Simulation summary

Y2MnNiO6 (space group P-6m2), SL with (m, n) = (1, 1) by LDA -> maximum spin magnetic moment on a single atom 3.303 μB; vs experimental value: Y2MnNiO6 (P21/c): ordered moment 3.12 μB (for Mn, 10 K, neutron powder diffraction)
MoVSe4 (space group P-6m2) by rev-vdW-DF2 -> maximum spin magnetic moment on a single atom 0.839 μB
CoI2, sheet by HSE06 -> maximum spin magnetic moment on a single atom 1.346 μB
full-Heusler Co2FeGe by PBE -> maximum spin magnetic moment on a single atom 2.846 μB
MnBi2Te4, 2D sheet, 2L, θ = 180°, Te atop Te by vdW-DF-cx -> maximum spin magnetic moment on a single atom 4.286 μB
Cr2Se2Te, 2D sheet by rev-vdW-DF2 -> maximum spin magnetic moment on a single atom 2.993 μB
MgFeS2O8 (space group C2/m), 1 + 1 superlattice by PBEsol -> maximum spin magnetic moment on a single atom 3.503 μB
BaSrMnWO6 (space group R-3m), 2 + 2 superlattice by PBEsol -> maximum spin magnetic moment on a single atom 4.134 μB